Computed values

DFT-PBE predicts that monoclinic AlN4Sc2Y(010) surface (#12) (film 8.0 angstroms in thickness) has a calculated lowest direct bandgap of 0.966 eV. HSE06@PBE predicts that the (11-20) surface of PbSnSSe (R3m) (8.5 Å film) has a calculated lowest direct bandgap of 1.666 eV. optB88-vdW predicts that 1T-HfSe2 (#164) has a calculated lowest direct bandgap of 1.493 eV. Measurements on HfSe2 (P-3m1) find a smallest direct gap of 2.02 eV (1T, reflectivity). hybrid DFT (HSE06) predicts that the (100) surface of In3P2As (I-4m2) (4.3 Å film) has a calculated lowest direct bandgap of 2.373 eV. DFT (LDA) gives chalcopyrite CuGaSe2(110) surface (#122) (film 4.0 angstroms in thickness) a calculated lowest direct bandgap of 1.983 eV. In the lab, bulk CuGaSe2 (chalcopyrite, I-42d) shows a band gap of 1.63 eV (298 K). DFT-PBEsol gives rock-salt NSc(001) surface (film 9.0 angstroms in thickness) (remark: doubtful: the gap is so narrow that the bands may be crossed or inverted) a calculated lowest direct bandgap of 0.033 eV. When bulk NSc (rock-salt, Fm-3m) is measured, the smallest direct gap is 2.1 eV. HSE06@PBE gives tetragonal CaH4Rb2 (#139) a calculated lowest direct bandgap of 4.467 eV. DFT-PBE gives monoclinic KLaO3Pd (#12) a calculated lowest direct bandgap of 0.817 eV. DFT-PBE predicts that the (11-20) surface of InAlPSb (P3m1) (4.3 Å film) has a calculated lowest direct bandgap of 1.640 eV. DFT (r2SCAN) predicts that tetragonal AlAs3In2(100) surface (#119) (film 8.4 angstroms in thickness) has a calculated lowest direct bandgap of 1.421 eV. HSEsol predicts that an atomically thin sheet of trigonal BiITe (#156) (1 ML) has a calculated lowest direct bandgap of 2.569 eV. When bulk BiITe (P-3m1) is measured, the band gap is 0.38 eV. DFT (r2SCAN) predicts that monoclinic GaInS3(001) surface (#12) (film 7.0 angstroms in thickness) (remark: doubtful: a label or description may not fit the structure that was computed) has a calculated lowest direct bandgap of 1.931 eV. Measurements on bulk GaInS3 (P61) find a band gap of 2.73 eV (imaging spectroscopic ellipsometry). HSE06@PBE predicts that SnSSe (P2/m) has a calculated lowest direct bandgap of 1.575 eV. LAK gives the (11-20) surface of Al2AsSb (R3m) (8.5 Å film) a calculated lowest direct bandgap of 1.719 eV. DFT-PBEsol predicts that tetragonal GaNO4(100) surface (#82) (film 6.8 angstroms in thickness) has a calculated lowest direct bandgap of 2.455 eV. DFT (r2SCAN) gives trigonal AlGa2Sb3(11-20) surface (#156) (film 8.6 angstroms in thickness) a calculated lowest direct bandgap of 1.315 eV.